{"compound": "Ga2SeTe2", "space_group": "R-3m", "method": "LDA", "DOS near EF (about ±0.2 eV) [states/eV per atom]": 0.397}
{"compound": "WNb3O8", "space_group": "Cmmm", "system": "at 6 GPa", "method": "rSCAN", "calculated E_gap [eV]": 0.00}
{"compound": "CdNaP", "space_group": "P63mc", "method": "LDA", "theoretical density [g/cm³]": 3.859, "avg. NN distance rNN [Å]": 2.593, "unit-cell parameter a [Å]": 4.267, "c-axis lattice parameter [Å]": 9.081, "mean distance between the cadmium site and the 3 closest atoms [Å]": 2.480}
{"compound": "antifluorite K2O", "system": "[111] axis strained uniaxially by +0.8%", "method": "LDA", "mean atomic volume [Å^3/atom]": 19.8, "experiment": "unstrained K2O (Fm-3m): volume 22.22 Å³/atom (diffraction)"}
{"compound": "hcp Mg", "system": "hexagonal close-packed starting structure", "method": "PBEsol", "ΘD (elastic) [K]": 394.9, "experiment": "Debye temperature 330 K (hcp, 298 K, calorimetric)"}
{"compound": "Cr2S3O10", "space_group": "P21/m", "method": "PBE+U", "heat of formation [eV atom⁻¹]": -1.85}
{"compound": "Pb2CaTeO6", "space_group": "Fm-3m", "method": "SevenNet-l3i5 (machine-learned potential)", "mean atomic volume [Å^3/atom]": 14.7}
{"compound": "Mg6S5Se", "space_group": "P3m1", "method": "PBEsol", "εs": 6.8}
{"compound": "AlInCu2O4", "space_group": "Imm2", "system": "(100) biaxial strain, ε = -1%", "method": "PBE", "longest Al–neighbour distance in the first coordination sphere [Å]": 2.008, "εzz (z normal to the (100) plane) [%]": 0.868}
{"compound": "Si5C3", "space_group": "P-43m", "system": "in the unit cell of Ge5C3", "method": "PET-MAD-S 1.6 (machine-learned potential)", "lowest q = 0 optical phonon frequency ν_opt (minus sign if imaginary) [cm⁻¹]": 266.7}
{"compound": "Ga3InAs4", "space_group": "P-4m2", "method": "PBEsol", "theoretical density [g/cm³]": 5.391, "avg. NN distance rNN [Å]": 2.481, "unit-cell parameter a [Å]": 4.077, "c-axis lattice parameter [Å]": 11.56, "mean distance between the arsenic site and the 4 closest atoms [Å]": 2.500}
{"compound": "TaNbS5", "space_group": "Pm", "method": "PBE", "unit-cell parameter a [Å]": 4.911, "b [Å]": 4.763, "c-axis lattice parameter [Å]": 7.804, "theoretical density [g/cm³]": 4.159, "avg. NN distance rNN [Å]": 2.390, "β (conventional cell) [deg]": 108.3}
{"compound": "Zn4MgO5", "space_group": "R3m", "method": "SevenNet-0 (machine-learned potential)", "heat of formation [eV atom⁻¹]": -1.70}
{"compound": "cubic AlSb", "method": "GW (G₀W₀@PBE)", "calculated E_gap [eV]": 1.72, "experiment": "band gap 1.6 eV (300 K)"}
{"compound": "GaBa2SbO6", "space_group": "P4/mmm", "method": "SevenNet-l3i5 (machine-learned potential)", "C44 [GPa]": 93.56, "Poisson's ratio (Voigt–Reuss–Hill average)": 0.215, "longitudinal sound velocity vl (polycrystalline) [km/s]": 5.870, "polycrystalline transverse sound velocity [km/s]": 3.538, "ΘD (elastic) [K]": 484.9}
{"compound": "MoHfN2", "space_group": "P-3m1", "system": "(10-10) biaxial strain, ε = -0.8%", "method": "r2SCAN", "strain-induced change in total energy [meV atom⁻¹]": 2.905, "average in-plane normal stress (+ tensile, − compressive) [GPa]": -5.401}